Computed values

Ni₂Pd₃PtFe₂ (Amm2), in the unit cell of Fe₂CoPd₃Ni₂; vdW-DF2; density of states N(E) averaged over approximately EF ± 0.2 eV: 0.819 states/eV per atom; spin polarization P close to the Fermi level: -63.38 %; largest single-site spin moment (m_max): 3.155 μ_B
FeIr3PtNi3 (P-4m2); PET-OMat-S (machine-learned potential); formation energy from the elements: 0.0 eV/atom
Al₅CuTa₂ (P4/mmm), in the unit cell of Mo₂CuAl₅; GGA-PBE; mean nearest-neighbour distance: 2.672 Å; average nearest-neighbor distance at the 12-coordinate Ta site: 2.760 Å
ordered Ba₀.₅Sr₀.₅HfO₃ (P4/mmm), +1.2% uniaxial deformation along [001]; rev-vdW-DF2; electron effective mass m*: 0.46 mₑ
cadmium chloride (Fm3̄m); LDA; atomic volume: 21 Å³/atom; vs experiment: CdCl2 (R-3m): volume = 24.94 Å³/atom (diffraction)
AlTlH₄ (I4/mcm), under biaxial strain of +3% in the (001) plane; GLLB-SC; harmonic mean of the directional hole effective masses: 0.424 mₑ
Ni₃Pt₃FeTi (P4̄m2); EAM (force field); polycrystalline shear modulus in the Voigt-Reuss-Hill approximation: 52.87 GPa; E_Hill: 145.4 GPa; C11: 255.2 GPa; C12: 162.8 GPa; C13: 179.7 GPa; C33: 200.4 GPa
1T-titanium diselenide, under biaxial strain of +1% in the (0001) plane; LDA (remark: without LO-TO splitting); highest optical phonon frequency at Γ: 308 1/cm
AgMo (Cmmm), +2.4% (010) biaxial strain, out-of-plane dimension fixed; GGA-PBE; density of states N(E) averaged over approximately EF ± 0.2 eV: 0.734 states/eV per atom; mean Fermi velocity ⟨vF⟩: 5.320 10⁵ m/s
Ta2NbC3 (C2/c); PET-OMat-S (machine-learned potential); formation energy from the elements: -0.6 eV/atom
α-cristobalite GeO2 (P41212); GGA-PBEsol; polycrystalline shear modulus in the Voigt-Reuss-Hill approximation: 23.43 GPa; E_Hill: 49.23 GPa; C12: 1.92 GPa; C13: 9.03 GPa; C33: 40.60 GPa; C44: 43.15 GPa; vs experiment: GeO2 (amorphous, vitreous): shear modulus = 18.1 GPa (298 K), Young's modulus = 45 GPa (77 K)
ordered Cd₀.₂₅Hg₀.₇₅S₀.₂₅Te₀.₇₅ (Pmm2), +0.75% uniaxial deformation along [100]; GGA-PBE; strain-induced change in total energy: 0.210 meV atom⁻¹; σ (uniaxial, tension positive): 0.281 GPa